DFT results

r2SCAN+rVV10 gives cesium tungsten bromide (CsWBr₆) (R3̄) a largest atomic magnetic moment of 0.66 Bohr magnetons, a Js of 0.00 T and an energy gain of the FM state over the most stable alternative spin configuration of -3 meV per magnetic atom.
r2SCAN+U predicts that Na2TiCl4 (Pbam) has a largest atomic magnetic moment of 1.57 Bohr magnetons, a Js of 0.00 T and an energy gain of the FM state over the most stable alternative spin configuration of -8 meV per magnetic atom.
r2SCAN+U predicts that lithium lanthanum nickel oxide (LiLa₂NiO₆) (R3̄) has a largest atomic magnetic moment of 0.18 Bohr magnetons, a Js of 0.10 T, a magnitude of the spin polarisation P at the Fermi energy of 99 % and an energy gain of the FM state over the most stable alternative spin configuration of 51 meV per magnetic atom.
r2SCAN+U predicts that lithium manganese iron oxide (Li₂MnFeO₄) (P1̄) has a largest atomic magnetic moment of 3.93 Bohr magnetons, a Js of 0.00 T and an energy gain of the FM state over the most stable alternative spin configuration of -83.4 meV per magnetic atom.
r2SCAN+U gives sodium lanthanum iron oxide (Na₂LaFeO₆) (P2₁/m) (remark: the magnetic order is undecided) a largest atomic magnetic moment of 2.30 Bohr magnetons and a Js of 0.45 T.
r2SCAN gives Ca3La4Cr2N8 (C2/m) a largest atomic magnetic moment of 0.67 Bohr magnetons, a Js of 0.00 T, a magnitude of the spin polarisation P at the Fermi energy of 0.0 % and an energy gain of the FM state over the most stable alternative spin configuration of -4.6 meV per magnetic atom.
r2SCAN predicts that BaY2CuO5 (Pnma) has a largest atomic magnetic moment of 0.63 Bohr magnetons, a Js of 0.00 T and an energy gain of the FM state over the most stable alternative spin configuration of -9 meV per magnetic atom. Experiment gives it an ordered moment of 0.55 μB (orthorhombic Pnma, for Cu, neutron diffraction).
r2SCAN+rVV10 gives the Mg-Zr-Cd compound Mg₂ZrCd (R3̄) a largest atomic magnetic moment of 0.97 Bohr magnetons, a Js of 0.03 T, a magnitude of the spin polarisation P at the Fermi energy of 54 % and an energy gain of the FM state over the most stable alternative spin configuration of -22 meV per magnetic atom.
r2SCAN gives iron sulfide (Fe₃S₄) (C2/m) a largest atomic magnetic moment of 3.38 Bohr magnetons, a Js of 0.00 T, a magnitude of the spin polarisation P at the Fermi energy of 27 % and an energy gain of the FM state over the most stable alternative spin configuration of -313 meV per magnetic atom. Measurements on Fe3S4 (Fd-3m) find an ordered moment of 3 μB (for Fe, 10 K, neutron powder diffraction) and a saturation moment per atom of 0.4843 μB (powder, 10 K, magnetometry).
r2SCAN+U predicts that Rb₂Mn₂(TeO₃)₃ (R3m) has a largest atomic magnetic moment of 4.21 Bohr magnetons, a Js of 0.00 T and an energy gain of the FM state over the most stable alternative spin configuration of -8 meV per magnetic atom.
r2SCAN predicts that lithium ruthenium oxide (LiRuO₃) (R3̄) has a largest atomic magnetic moment of 1.29 Bohr magnetons, a Js of 0.00 T and an energy gain of the FM state over the most stable alternative spin configuration of -214 meV per magnetic atom.
r2SCAN+U gives GeVO4 (Cc) (remark: the magnetic order is undecided) a largest atomic magnetic moment of 0.83 Bohr magnetons and a Js of 0.21 T.
r2SCAN+U gives Li2Ni2TiO5 (C2/c) a largest atomic magnetic moment of 1.67 Bohr magnetons, a Js of 0.00 T and an energy gain of the FM state over the most stable alternative spin configuration of -22 meV per magnetic atom.
r2SCAN predicts that gadolinium palladium silicide (GdPd₃Si₂) (Imma) has a largest atomic magnetic moment of 7.23 Bohr magnetons, a Js of 0.00 T, a magnitude of the spin polarisation P at the Fermi energy of 0.0 % and an energy gain of the FM state over the most stable alternative spin configuration of -1 meV per magnetic atom.
r2SCAN+U+rVV10 predicts that WIF₂ (Cmcm) has a largest atomic magnetic moment of 1.47 Bohr magnetons, a Js of 0.00 T and an energy gain of the FM state over the most stable alternative spin configuration of -81 meV per magnetic atom.
r2SCAN+U gives cubic BaFeO₃ (Pm3̄m) a largest atomic magnetic moment of 3.60 Bohr magnetons, a Js of 0.75 T, a magnitude of the spin polarisation P at the Fermi energy of 63 % and an energy gain of the FM state over the most stable alternative spin configuration of 30 meV per magnetic atom. Experimentally, it has a saturation moment per atom of 0.7 μB (cubic perovskite, powder, in a saturating field, magnetisation).